DFT results

mBJ run on Hf2 O8 Si1 Sn1 (Cmm2), +1.5% (010) biaxial strain finished: average electron effective mass = 0.56 m0
PBEsol run on Br3 Cl3 Cs2 Cu2 (Cm), uniaxially strained by -0.8% along [010] (remark: doubtful) finished: total magnetic moment per atom = 0.19 μB/atom
PBE run on As2 Ga4 P1 Sb1 (I-42m) finished: G_Hill = 38.88 GPa, Hill Young's modulus E_H = 95.41 GPa, C11 = 95.79 GPa, C12 = 39.13 GPa, C13 = 39.89 GPa
WC run on Mg1 Y1 (P-6m2) (remark: doubtful: it includes the strain energy of another functional's geometry) finished: ΔE relative to the CsCl-type structure = 134.0 meV atom⁻¹
LDA run on Cs2 O8 Rb1 Ta1 (I-42m), +2% (001) biaxial strain finished: average electron effective mass = 1.15 m0
PBE run on Cr6 Ir1 Pd1 (P-6m2) finished: ΔE_f = 0.15 eV atom⁻¹
PBE run on CsNbO3 (Amm2) finished: ΔE_f = -2.42 eV atom⁻¹
SevenNet-0 (machine-learned potential) run on Mg3 O4 Zn1 (P2/m) finished: bulk modulus B_0 = 148 GPa
r2SCAN+rVV10 run on Mg4 S1 Se1 Te2 (Amm2) (remark: doubtful) finished: orientationally averaged effective hole mass (harmonic average) = 0.528 m0
PBE run on Ni1 Pd2 Pt5 Si8 (Pm), uniaxially strained by +1.2% along [010] finished: DOS near E_F (about ±0.4 eV) = 0.278 states/eV per atom, strain energy per atom = 0.865 meV atom⁻¹, uniaxial stress (+ tensile, − compressive) = 1.700 GPa
PBE run on NbNiAl2 (I-4m2) finished: mean atomic volume = 14.8 Å^3/atom
PBEsol run on Na6 O1 S5 (P3) finished: mean atomic volume = 21.5 Å^3/atom
LDA run on Al3 As2 Sb1 (Cm) (remark: doubtful) finished: average electron effective mass = 0.33 m0
PBEsol run on Bi2 Ca1 Mn1 (P4/nmm) (remark: not the ground state) finished: DOS near E_F (about ±0.2 eV) = 0.680 states/eV per atom, spin polarization near the Fermi level = -18.26 %, highest spin magnetic moment among all atomic sites = 3.654 μB; vs experimental value: ordered moment = 3.73 μB (for Mn, 10 K, neutron powder diffraction)
rev-vdW-DF2 run on C1 Ge1 Mo1 Sn1 (R3m) finished: ΔE_f = 0.55 eV atom⁻¹
PBEsol run on Mg4SeTe3 (P-4m2) finished: mean atomic volume = 31.4 Å^3/atom